DFT results

PTaF8 (Cmmm), on the lattice of AsTaF8 by PBE0@PBE -> calculated smallest direct gap 4.847 eV
AgAl5Se8 (F-43m), -4.5% biaxial strain in the (001) plane by HSE06@PBE -> calculated smallest direct gap 1.964 eV
elemental bismuth (Bi), sheet by r2SCAN -> calculated smallest direct gap 0.867 eV
In3GaP4 (Amm2) by GW (G0W0 from PBE) -> calculated smallest direct gap 1.220 eV; vs experimental value: In0.75Ga0.25P (P63mc): band gap 1.6 eV (nanostructure, 10 K, photoluminescence assigned to band-to-band emission)
InAl2GaSe6, sheet, +2.4% biaxial strain in its plane by PBE -> calculated smallest direct gap 0.637 eV
ZnGeN2 (R-3m) by HSE06@PBE -> calculated smallest direct gap 2.081 eV; vs experimental value: ZnGeN2 (Pna21): band gap 3.2 eV (powder, diffuse reflectance at room temperature)
Cd4Se3S (P-43m), -0.5% biaxial strain in the (001) plane by LDA -> calculated smallest direct gap 0.307 eV
trisodium thioantimonite (Na3SbS3) (R3c) by LDA -> calculated smallest direct gap 2.515 eV
In2SeS (R3m), at 2 GPa by r2SCAN+rVV10 -> calculated smallest direct gap 0.956 eV
CdZnGa4O8 (F-43m) by LDA -> calculated smallest direct gap 2.000 eV
La2ScAlO6 (P4/mmm) by LDA -> calculated smallest direct gap 2.816 eV
ZrPtS4 (P2/m), +6.75% shear strain between [010] and [001] by HSE06@PBE -> calculated smallest direct gap 1.711 eV
ZrSi3O8 (Pm) by HSE06 -> calculated smallest direct gap 5.796 eV
In4PAs3 (P-43m) by HSE06+D3(BJ) -> calculated smallest direct gap 0.661 eV
CsPbBr2Cl (P4/mmm), +1.6% biaxial strain in the (100) plane by PBEsol0 -> calculated smallest direct gap 3.236 eV; vs experimental value: unstrained CsPbBr2Cl (alloy, Pnma): band gap 2.59 eV
W2S3Se (Cm) by PBE -> calculated smallest direct gap 1.512 eV
TlBiS2 (R-3m), -3.6% uniaxial strain along [11-20] by PBEsol (remark: doubtful: the gap is so narrow that the bands may be crossed or inverted) -> calculated smallest direct gap 0.198 eV; vs experimental value: unstrained TlBiS2 (R-3m): band gap 0.4 eV
K2AgSbBr6 (Fm-3m), at 4 GPa by PBEsol -> calculated smallest direct gap 1.804 eV
titanium(IV) oxide-B by HSE03 -> calculated smallest direct gap 4.246 eV; vs experimental value: TiO2 (anatase, I41/amd): smallest direct gap 3.98 eV (experiment quoted from earlier work)
wurtzite beryllium selenide by GW (G0W0 from PBE) -> calculated smallest direct gap 5.375 eV; vs experimental value: BeSe (zincblende, F-43m): smallest direct gap 5.5 eV (direct gap at zone centre)
Cs2Ni3P2I2 (Fmm2), at 2 GPa by TASK -> calculated smallest direct gap 1.449 eV
Pb2SSe, sheet, +1% biaxial strain in its plane by LDA (VWN) -> calculated smallest direct gap 1.285 eV
orthorhombic La2TiO5, -1% biaxial strain in the (001) plane by r2SCAN -> calculated smallest direct gap 4.033 eV
Sr2ZrHfO6 (P4/mmm), on the lattice of Sr2ZrTiO6 by HSE06 -> calculated smallest direct gap 5.372 eV
LiAgCl2 (R-3m) by GW (G0W0 from PBEsol) -> calculated smallest direct gap 4.850 eV
ScTaCl8 (P2), +2% biaxial strain in the (001) plane by PBE+D3(BJ) -> calculated smallest direct gap 2.125 eV
GeSi3 (Imm2), +1.5% biaxial strain in the (010) plane by GW (G0W0 from PBE) -> calculated smallest direct gap 1.038 eV
SbTaN2O (Fmmm) by optB88-vdW -> calculated smallest direct gap 0.341 eV
rock-salt CaS (Fm-3m) by LDA -> calculated smallest direct gap 2.990 eV; vs experimental value: smallest direct gap 5.3 eV
ZnAl6SnN8 (Pm), -4.5% uniaxial strain along [010], other dimensions held by HSE06@PBE -> calculated smallest direct gap 3.557 eV
bismuth(III) chloride (BiCl3), sheet by HSE06@PBE -> calculated smallest direct gap 4.348 eV
β-Y2Si2O7 (C2/m), -3% biaxial strain in the (100) plane, other dimensions held by HSE06@PBE -> calculated smallest direct gap 6.739 eV